{"compound": "triclinic Co₃O₈Sr₂", "space_group": "P-1", "method": "r2SCAN+U", "gap slope with pressure [meV/GPa]": -3.5, "theoretical gap slope with log volume [eV]": 0.46, "theoretical least direct gap slope with log volume [eV]": 0.11, "log moment slope with log volume": 0.87, "hydrostatic bulk modulus [GPa]": 131}
{"compound": "monoclinic O₇P₂RbTi", "space_group": "P2₁/c", "method": "r2SCAN+U", "gap slope with pressure [meV/GPa]": -6.2, "theoretical gap slope with log volume [eV]": 0.34, "theoretical least direct gap slope with log volume [eV]": 0.34, "log moment slope with log volume": 0.04, "hydrostatic bulk modulus [GPa]": 54.0}
{"compound": "triclinic BiMgMnO₆", "space_group": "P-1", "method": "r2SCAN", "gap slope with pressure [meV/GPa]": 8.7, "theoretical gap slope with log volume [eV]": -1.03, "theoretical least direct gap slope with log volume [eV]": -1.24, "log moment slope with log volume": 0.17, "hydrostatic bulk modulus [GPa]": 119}
{"compound": "monoclinic Er₂OS₂", "space_group": "P2₁/c", "method": "r2SCAN", "remark": "4f levels left out", "gap slope with pressure [meV/GPa]": -17.5, "theoretical gap slope with log volume [eV]": 1.77, "theoretical least direct gap slope with log volume [eV]": 2.29, "hydrostatic bulk modulus [GPa]": 101}
{"compound": "GaTe", "space_group": "R-3m", "method": "r2SCAN+rVV10", "gap slope with pressure [meV/GPa]": -218, "theoretical gap slope with log volume [eV]": 5.09, "theoretical least direct gap slope with log volume [eV]": 0.40, "hydrostatic bulk modulus [GPa]": 23.4, "lab value": "GaTe (C2/m): bulk modulus = 36.1 GPa (high-pressure diffraction)"}
{"compound": "trigonal Br₃Cl₄CsMo₃", "space_group": "P-31c", "method": "r2SCAN+U+rVV10", "gap slope with pressure [meV/GPa]": -13.0, "theoretical gap slope with log volume [eV]": 0.19, "theoretical least direct gap slope with log volume [eV]": 0.17, "hydrostatic bulk modulus [GPa]": 14.7}
{"compound": "monoclinic CaCuH₄Rb", "space_group": "P2₁/m", "method": "r2SCAN", "gap slope with pressure [meV/GPa]": 25.5, "theoretical gap slope with log volume [eV]": -0.58, "theoretical least direct gap slope with log volume [eV]": -0.78, "hydrostatic bulk modulus [GPa]": 22.9}
{"compound": "monoclinic CuBr₂ (copper(II) bromide)", "space_group": "C2/m", "method": "r2SCAN+rVV10", "gap slope with pressure [meV/GPa]": -82.6, "theoretical gap slope with log volume [eV]": 1.35, "theoretical least direct gap slope with log volume [eV]": 0.84, "log moment slope with log volume": 0.18, "hydrostatic bulk modulus [GPa]": 16.3}
{"compound": "monoclinic NiO₁₂Ru₂Sr₆", "space_group": "C2/m", "method": "r2SCAN+U", "gap slope with pressure [meV/GPa]": -20.7, "theoretical gap slope with log volume [eV]": 2.62, "log moment slope with log volume": 0.22, "hydrostatic bulk modulus [GPa]": 126}
{"compound": "monoclinic BBaSe₃", "space_group": "P2₁/c", "method": "r2SCAN+rVV10", "gap slope with pressure [meV/GPa]": -16.3, "theoretical gap slope with log volume [eV]": 0.46, "theoretical least direct gap slope with log volume [eV]": 0.81, "hydrostatic bulk modulus [GPa]": 28.4}
{"compound": "orthorhombic CaMg₃O₄", "space_group": "Cmmm", "method": "r2SCAN", "gap slope with pressure [meV/GPa]": 57.0, "theoretical gap slope with log volume [eV]": -8.49, "theoretical least direct gap slope with log volume [eV]": -8.49, "hydrostatic bulk modulus [GPa]": 149}
{"compound": "Ca2TaWO6", "space_group": "P21/c", "method": "r2SCAN+U", "gap slope with pressure [meV/GPa]": -13.6, "theoretical gap slope with log volume [eV]": 2.41, "theoretical least direct gap slope with log volume [eV]": 2.25, "log moment slope with log volume": 0.19, "hydrostatic bulk modulus [GPa]": 177}